* cubic B1 Ir3 Mg1 (space group Pm-3m): r2SCAN enthalpy of formation -0.3 eV/atom
* hexagonal Ag3 F15 Lu4 (space group P-6): HSE06 net spin moment 0.0 μB/atom
* tetragonal Cl1 In1 O3 Ra2 (space group P4/nmm): HSE06 calculated smallest direct band-gap energy Eg,dir 3.46 eV
* trigonal Be1 Eu1 F5 Li1 (space group P3): r2SCAN mean atomic volume 11 A^3/atom
* orthorhombic Ir1 Sm1 Sr1 (space group Pnma): r2SCAN (remark: 4f moments left out) net spin moment 0.0 μB/atom
* cubic Eu1 H3 Li1 (space group Pm-3m): r²SCAN+rVV10 mean atomic volume 10 A^3/atom; vs measured: volume = 10.87 Å³/atom (diffraction)
* tetragonal Al1 Te2 Tl1 (space group I4/mcm): HSE06 calculated band gap Eg 1.1 eV
* cubic Al1 Ge1 Ni1 (space group F-43m): r2SCAN theoretical density 6.02 g cm⁻³, E_hull (compound itself excluded from the hull) 30 meV atom⁻¹, cohesion energy 4.46 eV/atom, density of states at the Fermi energy 0.33 per eV per atom
* orthorhombic Be2 Li1 N2 Na1 (space group C2221): r²SCAN+rVV10 bulk modulus B 71 GPa
* monoclinic As1 B1 O3 (space group Pc): r2SCAN enthalpy of formation -1.9 eV/atom
* trigonal Hf3 N1 Zr3 (space group P31m): r2SCAN enthalpy of formation -0.6 eV/atom
* monoclinic C3 Cs2 O7 (space group P21): r2SCAN enthalpy of formation -1.6 eV/atom
* monoclinic Na1 Ni1 O6 Ru1 Y1 (space group Pc): r²SCAN+U theoretical density 5.56 g cm⁻³
* monoclinic F1 O5 V3 (space group Pm): r²SCAN+U+rVV10 mean atomic volume 10 A^3/atom
* cubic Li1 Na1 Pt1 Zn1 (space group F-43m): r2SCAN elastic shear modulus 25 GPa, Young modulus 66 GPa
* trigonal Gd1 La1 O3 (space group P3m1): r2SCAN theoretical density 7.46 g cm⁻³, E_hull (compound itself excluded from the hull) 30 meV atom⁻¹, cohesion energy 6.97 eV/atom
* rhombohedral Pt2 Te3 (space group R-3m): optB86b-vdW theoretical density 10.63 g cm⁻³, E_hull (compound itself excluded from the hull) -1 meV atom⁻¹, density of states at the Fermi energy 0.29 per eV per atom
* trigonal Hf4 Ni4 S11 (space group P-3m1): r2SCAN (remark: the magnetic order is undecided) net spin moment 0.0 μB/atom
* K2NaAgF6 (space group Fm-3m): HSE06 calculated band gap Eg 2.9 eV
* trigonal As1 Hg1 O3 (space group P-31m): r²SCANh calculated smallest direct band-gap energy Eg,dir 2.90 eV, calculated band gap including spin-orbit coupling 2.60 eV, theoretical density 6.92 g cm⁻³, E_hull (compound itself excluded from the hull) -28 meV atom⁻¹
* tetragonal Ca1 Fe2 S4 (space group I422): r²SCAN linear response spin-wave bandwidth (linear response) 223 meV, Weiss constant θ from linear-response Jij -2027 K, spin-wave velocity vsw from linear-response theory 105.1 km/s
* tetragonal Br3 Cl2 Ho5 O5 (space group P4/n): r²SCAN+rVV10 bulk modulus B 37 GPa
* triclinic Al1 Mn1 O6 Sb2 (space group P1): r²SCAN+rVV10 net spin moment 0.0 μB/atom
* monoclinic Ba1 I4 La1 (space group C2/c): r2SCAN theoretical density 5.14 g cm⁻³, E_hull (compound itself excluded from the hull) -1 meV atom⁻¹, cohesion energy 3.71 eV/atom, density of states at the Fermi energy 0.02 per eV per atom